When the (100) surface of TlGaTe2 [I4/mcm] (8.4 Å film) is calculated with DFT (LDA), the calculated lowest direct bandgap is 0.783 eV.

When the (010) face of Ge2N2O [#36] (5.8 Å film) is calculated with HSE06@PBE, the calculated lowest direct bandgap is 2.700 eV.

We ran DFT-HSE06 on the (11-20) surface of Al3BiAsSb [P3m1] (4.3 Å film) and found that its calculated lowest direct bandgap is 2.300 eV.

When low quartz (SiO2) is calculated with PBE0@PBE, the calculated lowest direct bandgap is 8.604 eV. Experiment gives SiO2 (P42/mnm) an optical gap of 8.75 eV (single crystal, 290 K, optical absorption threshold).

When a free-standing 2D crystal of SnBiSbSe4 [#160] (1 layer) is calculated with DFT (LDA), the calculated lowest direct bandgap is 0.747 eV.

We ran SCAN on the (11-20) face of Hg3S2Te [#156] (8.8 Å film) and found that its calculated lowest direct bandgap is 0.841 eV.

We ran DFT-HSE06 on Al2NP [#160] and found that its calculated lowest direct bandgap is 0.206 eV.

We ran DFT-r2SCAN on the (001) face of LaYO3 [#12] (22.9 Å film) and found that its calculated lowest direct bandgap is 4.084 eV.

When the (11-20) surface of Si2GeSn [P3m1] (4.1 Å film, hydrogen-capped) is calculated with DFT-r2SCAN, the calculated lowest direct bandgap is 3.376 eV.

We ran DFT-HSE06 on the (11-20) face of ordered Sc0.5Ga0.5N [#156] (6.8 Å film) and found that its calculated lowest direct bandgap is 3.028 eV.

When a (010) film of ZrO2 (about 8 Å thick, with Hf for the outermost Zr) is calculated with HSE06@PBE, the calculated lowest direct bandgap is 3.487 eV.

When the (001) face of ordered Ge0.5Si0.5O2 [#14] (7.1 Å film) is calculated with HSEsol, the calculated lowest direct bandgap is 4.871 eV.

We ran DFT (LDA) on the (11-20) face of Mg2AsCl [#160] (10.9 Å film) and found that its calculated lowest direct bandgap is 0.652 eV.

When the (11-20) face of Ga2NAs [#160] (5.4 Å film) is calculated with DFT-PBE, the calculated lowest direct bandgap is 0.658 eV.

When the (110) face of chalcopyrite CuAlSe2 (4.0 Å film) is calculated with r2SCAN0, the calculated lowest direct bandgap is 4.546 eV. Experiment gives bulk CuAlSe2 (I-42d) a band gap of 2.67 eV (direct).

We ran HSE06@PBE on zinc-blende ZnSe [F-43m] and found that its calculated lowest direct bandgap is 2.371 eV. In the lab, it shows a band gap of 2.7 eV (bulk).